Calculations on Ba₂Cu₃O₄Cl₂ (No. 139) with HSEsol yield a cell parameter a of 5.455 angstrom and a cell length c of 13.849 angstrom. In experiments on Ba2Cu3O4Cl2 (I4/mmm), a = 5.519, c = 13.834 Å (single crystal, single-crystal X-ray diffraction).
With HSEsol, we obtain for o-Fe₇C₃ (No. 62) a spin moment per Fe atom of 2.84 Bohr magnetons.
Calculations on cubic BAs with r2SCAN+rVV10 yield a stiffness matrix element C33 of 292 GPa, a stiffness matrix element C44 of 159 GPa and a stiffness matrix element C66 of 159 GPa. Experiment gives it a C44 of 173 GPa (single crystal, 295 K, picosecond interferometry).
Calculations on chalcopyrite CuGaTe₂ (on the r2SCAN+rVV10 structure) with DD-r2SCANH with spin-orbit coupling yield a calculated band gap Eg of 1.07 eV. Experimentally, it has a band gap of 1.24 eV (chalcopyrite, direct).
With HSE06 hybrid DFT, we obtain for Na3Li(SO4)2·6H2O (R3c) a shear modulus of a randomly oriented polycrystal of 15.4 GPa, a tensile modulus (isotropic) of 39.6 GPa, an aggregate Poisson's ratio of 0.284, a stiffness matrix element C11 of 53.4 GPa, a stiffness matrix element C12 of 21.6 GPa and a stiffness matrix element C13 of 17.9 GPa.
With optB88-vdW, we obtain for zircon-type YbVO₄ a spin moment per Yb atom of 0.83 Bohr magnetons.
Calculations on half-Heusler HfCoSb with r2SCAN+rVV10, corrected for spin-orbit coupling yield a ΔHf of -0.71 eV per atom.
Calculations on AlB2-type HoB₂ with r2SCAN meta-GGA yield a cell parameter a of 3.281 angstrom. Measurements on it find a = 3.281, c = 3.813 Å (AlB2 type, polycrystal, X-ray diffraction).
Calculations on LaIr₃ (No. 166) with optB86b-vdW yield a volume of 18.5 Å³ per atom.
Calculations on Tb4GaSbS9 (Aea2) with BEEF-vdW yield a volume of 22.7 Å³ per atom. When it is measured, the volume is 21.94 Å³/atom (293 K, diffraction).
With PET-OMat (a learned potential that was trained on PBE), at its own relaxed structure and not DFT's, we obtain for B1 NaI a ΔHf of -1.28 eV per atom. Measurements on it find a formation enthalpy of -287.8 kJ/mol (298 K).
With PBE0, we obtain for LaTe₃ (No. 63) a Debye temperature of 164 K. Experimentally, LaTe3 (Cmcm) has a Debye temperature of 180.4 K (single crystal, calorimetric, relaxation calorimetry).